Within r2SCAN+SOC, a neutral In vacancy (site 2 of 6) in In6GaSb7 in P1 (28-atom cell, from the pure elements) (remark: doubtful: it includes the strain energy of another functional's geometry) is found to have a formation energy of 2.69 eV.

CoMg$_4$Zn$_4$ in P-6 was studied in PBEsol, where its density of states within about 0.4 eV of the Fermi level equals 0.529 states/eV per atom.

Within PBEsol+D3, Mg4SeSTe2 in I-4, No. 82 is found to have a transverse speed of sound in a polycrystal of 1.907 km/s and an elastic Debye temperature of 210.0 K.

A nanosheet of bulk Janus 2H-MoSSe (2 layers thick) was studied in rev-vdW-DF2, where its calculated band gap equals 0.88 eV. When MoSSe (P3m1) is measured, the optical gap is 1.78 eV (film, 1 layer, 0 K, photoluminescence of the neutral exciton).

CsAg$_3$F$_6$ in P1 was studied in SOGGA, where its calculated widest gap near the Fermi level equals 1.316 eV and its calculated gap between filled and empty levels equals 0.000 eV.

Pb3SSeTe(100) in C2/m, no. 12 (film thickness 19.5 Å) was studied in r2SCAN+rVV10, where its electron affinity equals 3.92 eV.

Within PBEsol, the (110) face of Cs$_2$KRhF$_6$ in Fm-3m (t$_{film}$ = 6.4 Å) is found to have an ionization energy of 4.22 eV.

The (11-20) face of CoNi$_3$Cu$_2$ in P3m1 (t$_{film}$ = 7.4 Å) was studied in PBEsol, where its net magnetic moment equals 0.59 μB/atom.

Within SevenNet-l3i5 (machine-learned potential), tantalum replacing titanium in Ti$_2$Rh in I4/mmm (sublattice concentration 1/18) is found to have a substitution energy of 0.31 eV.

A neutral tin antisite on the platinum site (site 2 of 3) in Ca$_2$MgPt$_4$Sn$_3$ in P-4m2 (30-atom supercell, referenced to the pure elements) was studied in PBEsol, where its formation energy equals 1.16 eV.

A (10-10) film of Hf2Ni4ZnGa (about 10 Å thick, with Co for the outermost Ni) was studied in r2SCAN, where its net magnetic moment equals 0.21 μB/atom.

Within TPSS, a neutral antimony antisite on the aluminum site (next to 1 As and 3 P) in Al$_4$PAsSb$_2$ in R3m (32-atom supercell, referenced to the pure elements) (remark: doubtful: it includes the strain energy of another functional's geometry) is found to have a formation energy of 2.11 eV.

Within HSE06, platinum replacing iron (12-fold site) in epsilon-Fe$_5$Al$_8$ (sublattice concentration 1/10) (remark: doubtful: it includes the strain energy of another functional's geometry) is found to have a substitution energy of -1.88 eV.

Within r2SCAN, Ba$_2$Sr$_2$Bi$_2$S in I4/mmm is found to have a hole mass (harmonic mean over directions) of 0.517 m_e.

Within r2SCAN, Ta12Ag2Ir13 in Cm (close pair) (remark: doubtful: the cells may differ in a second way, such as a distortion that only some of them made, so their differences needn't come from the stated change) is found to have an interaction energy of the pair (negative for attraction) of -0.240 eV.

Within HSE06, the (100) surface of Sc4Bi2O in I4/mmm (8.6 Å film) is found to have a calculated band gap of 0.00 eV.